Computed values

Task: estimate the DFT (r2SCAN) result for FeZn (space group P4/mmm).
Answer: density 8.04 g/cm³, energy above competing phases 9 meV/atom, cohesive energy 3.07 eV/atom and states at Fermi level 0.40 per eV per atom

Task: estimate the hybrid DFT (HSE06) result for high-temperature La2WO6.
Answer: formation energy -3.10 eV/atom
In experiments on La2WO6 (phase not stated), the formation enthalpy is -2807 kJ/mol.

Q: What does DFT (r2SCAN) give for Be2B2O5 (space group C2, monoclinic)?
A: The density is 3.22 g/cm³, the energy above competing phases is 112 meV/atom and the cohesive energy is 6.41 eV/atom.

Q: What does PBEsol+DMFT at 600 K with a fixed double counting give for TcCo2B (space group Cmcm, orthorhombic) (double counting: fixed, bands: pbesol, kelvin: 600)?
A: The magnetic ions' share of the states at the poorer edge of the gap by DMFT, taken as 0 if there is no gap or a wide band sets it is 0.00 %.

Task: estimate the r2SCAN+U result for monoclinic yttrium nickelate perovskite.
Answer: formation energy -2.51 eV/atom

Task: estimate the revTPSS result for VFeRhGa (space group F-43m, cubic).
Answer: volume 12.6 Å³/atom

Task: estimate the DFT (r2SCAN) result for Cs2K2LiInSn3 (space group Cc).
Answer: volume 41.0 Å³/atom

Q: What does r2SCAN+U give for Li3Ni10Mn2O16 (space group P222_1, orthorhombic)?
A: The density is 5.70 g/cm³ and the energy above competing phases is 44 meV/atom.

Q: What does DFT (r2SCAN) give for Ba5CAs2 (space group Pnma, orthorhombic)?
A: The formation energy is -0.70 eV/atom.

Q: What does DFT (r2SCAN) give for NaSbF6 (space group Ia-3)?
A: The net magnetic moment is 0.00 μB/atom.

Task: estimate the DFT (r2SCAN) result for ThSeS (space group Pnma, orthorhombic).
Answer: shear modulus 42 GPa and Young's modulus 111 GPa

Task: estimate the DFT (r2SCAN) result for TiVSb (space group Pnma).
Answer: volume 17.9 Å³/atom

Q: What does r2SCAN+rVV10 give for Co2NbMoS6 (space group C2/m)?
A: The density is 5.10 g/cm³, the energy above competing phases is 20 meV/atom, the cohesive energy is 5.01 eV/atom and the states at Fermi level is 0.22 per eV per atom.

Task: estimate the DFT (r2SCAN) result for orthorhombic PtSi (space group Pnma).
Answer: volume 15.1 Å³/atom
Experiment gives it a volume of 14.95 Å³/atom (diffraction).

Q: What does DFT (r2SCAN) give for Nb5Ru4B (space group P2_1/m, monoclinic)?
A: The density is 9.80 g/cm³, the energy above competing phases is 38 meV/atom, the cohesive energy is 6.73 eV/atom and the states at Fermi level is 0.64 per eV per atom.

Q: What does DFT (r2SCAN) give for Y2CoTi2N5 (space group P-1, triclinic)?
A: The density is 5.90 g/cm³, the energy above competing phases is 43 meV/atom and the cohesive energy is 6.18 eV/atom.

Q: What does r2SCAN+U give for CoTi2O4 (space group I41/a)?
A: The formation energy is -2.64 eV/atom.

Task: estimate the DFT (r2SCAN) result for the (11-20) face of Pr5GdO8 (space group P3m1, trigonal).
Answer: surface energy 1.16 J/m2

Task: estimate the r2SCAN+rVV10 result for CuAuO(SeO3) (space group P-1, triclinic).
Answer: calculated least direct gap 0.92 eV

Q: What does r2SCAN+D4 give for WO2I2 (space group I4/m) (remark: without spin-orbit coupling)?
A: The calculated band gap is 0.11 eV.

Task: estimate the DFT (r2SCAN) result for Tc5RuSb (space group P2_1/m, monoclinic).
Answer: calculated band gap 0.00 eV

Q: What does r2SCAN+U give for Cu2Ni2O5 (space group C2/m, monoclinic)?
A: The largest atomic moment is 1.48 μB, the magnetisation is 0.00 T and the size of the spin polarisation at Fermi level is 0.00 %.

Q: What does DFT (r2SCAN) give for Li2CaNiO3 (space group R3m)?
A: The shear modulus is 81 GPa and the Young's modulus is 200 GPa.

Task: estimate the DFT (r2SCAN) result for filled skutterudite BaFe4Sb12.
Answer: density 7.63 g/cm³, energy above competing phases 49 meV/atom, cohesive energy 3.13 eV/atom and states at Fermi level 0.33 per eV per atom